DFT results

crystal  space group  case  theory  remark  result  expt.
Co₂Cu₂Nb₃  I4/mmm  at 3 GPa  r2SCAN  -  volume per atom 14.0 Å^3/atom  -
Cu₅Pt₇  P3m1  -  r2SCAN  -  E_f -0.05 eV atom⁻¹  -
BiCsSSe  R3m  +1.6% biaxial strain in the (0001) plane, other dimensions held  r²SCAN+SOC  -  harmonic average of the effective mass of holes over crystal directions 0.892 m0; energy relative to the unstrained structure 4.012 meV atom⁻¹; mean biaxial stress (tension positive) 1.194 GPa  -
Ta5VPtSb  Pmm2  -  HSE06  -  calculated band-gap energy 0.00 eV  -
double perovskite Ba₂LuO₆Ru  -  started as P-1  r2SCAN  not the ground state  volume per atom 14.3 Å^3/atom  volume 14.15 Å³/atom (diffraction)
BiCs₃CuRb₂Sb  R3m  -  r2SCAN  -  average electron effective mass 0.20 m0  -
InAl2Sb3  Imm2  -  LDA  -  lowest optical-branch frequency at the BZ center (negative for an imaginary mode) 49.99 1/cm  -
Al₂FeSr  Cmcm  -  PBEsol  not the ground state  lowest optical-branch frequency at the BZ center (negative for an imaginary mode) 81.38 1/cm  -
ZnMn2CrO6  R3  -0.75% biaxial strain in the (0001) plane  r2SCAN  -  magnetic moment 0.40 Bohr magnetons per atom  -
Cd3Zn3S2Te4  P3m1  -  SCAN+rVV10  -  harmonic average of the effective mass of holes over crystal directions 0.258 m0  -
AsP₃Zr₄  Pm3̄m  -  PBEsol  without LO-TO splitting  top zone-centre optical mode 327 1/cm  -
W2Mo2SeTe7  Cm  +2% biaxial strain in the (100) plane  HSE06  -  calculated band-gap energy 0.86 eV  -
AlF₂H₄Lu  I4/mmm  -  PBEsol  doubtful  harmonic average of the effective mass of holes over crystal directions 0.653 m0  -
ruthenium tetroxide  C2/c  -  r²SCAN+D3(BJ)  -  volume per atom 14.6 Å^3/atom  -
Cs2UCl6  P-3m1  -  HSEsol  -  magnetic moment 0.22 Bohr magnetons per atom  -
CdN₂Ti  I4₁/amd  -  PET-OMat-S (machine-learned potential)  without LO-TO splitting  top zone-centre optical mode 547 1/cm  -
argon  Fm3̄m  at 4 GPa  LDA  -  Hill-averaged shear modulus G_H 11.56 GPa; Hill-averaged Young's modulus 30.66 GPa; C11 37.84 GPa; C12 25.20 GPa; C44 17.31 GPa  Ar (solid, Fm-3m) at ambient pressure: shear modulus 1 GPa (76.8 K, Hill average of single-crystal elastic constants), Young's modulus 2.6 GPa (76.8 K, Hill average of single-crystal elastic constants)
CaS₅Sr₄  I4/mmm  -  WC  doubtful  average electron effective mass 0.42 m0  -
Pb4Zn4Se7Te  P3m1  -  r2SCAN  -  theoretical density 6.065 g/cm3; mean nearest-neighbor separation 2.637 angstrom; lattice constant a 4.114 angstrom; unit cell dimension c 33.08 angstrom; mean distance between the lead site and the 4 closest atoms 3.011 angstrom  -
Nb3Ru4Al  R-3m  on the lattice of Nb3Ru4In  PET-MAD-S 1.6 (machine-learned potential)  -  Hill-averaged shear modulus G_H 67.12 GPa; Hill-averaged Young's modulus 178.1 GPa; C11 253.2 GPa; C12 123.0 GPa; C13 127.3 GPa; C33 279.4 GPa  -
CaS₃Sn₂  P3̄m1  -  LDA  -  absorption edge at α = 10 μm⁻¹ 1.831 eV; optical reflectance for 589 nm light 41.88 %; RI at 589 nm 4.520; optical extinction coefficient at a wavelength of 589 nm 0.797; RI at 193 nm 1.050; optical extinction coefficient at a wavelength of 193 nm 1.852  -
CdO₄Sc₂  Fd3̄m  at 4 GPa  r2SCAN  -  bulk modulus B 173 GPa  -
cadmium iodide  -  nanosheet  HSE06  -  electron affinity χ 3.56 eV  -
CsCl-type AlIr  -  -0.75% biaxial strain in the (111) plane  PBEsol  doubtful  mean carrier speed at the Fermi energy 4.112 10⁵ m/s  -
Br₅Cs₂Li₂Na  P1  P1 order  LDA  doubtful: it includes the strain energy of another functional's geometry  total-energy difference E − E(ordered C2/m) 22.61 meV atom⁻¹  -
Sn6H18F2N2Pd  C2/m  -  r²SCANh  -  calculated smallest direct gap 3.504 eV  -
Hf4Mo  R-3m  -  HSE06  -  E_f 0.06 eV atom⁻¹  -
CoIr₂Ni₃Pd₂Si₄  Fmm2  +1.5% shear strain between [010] and [100]  r²SCAN+SOC  -  calculated band-gap energy 0.00 eV  -
CrNi₇  P4/mmm  -  MEAM (force field)  -  C44 122.6 GPa; Poisson's ratio (Voigt–Reuss–Hill average) 0.302; isotropic aggregate V_P 5.864 km s⁻¹; shear sound speed (polycrystalline) 3.125 km s⁻¹; θ_D from the mean sound velocity 467.1 K  -
Cs2CdPb  Cmcm  -  r2SCAN  -  bulk modulus B 11 GPa  -
zinc metagermanate ilmenite  -  -1.5% biaxial strain in the (11-20) plane  r2SCAN  -  volume per atom 9.7 Å^3/atom  -
C₇H₈N₄Te  P2₁  -  r²SCAN+D4  -  calculated smallest direct gap 1.741 eV  -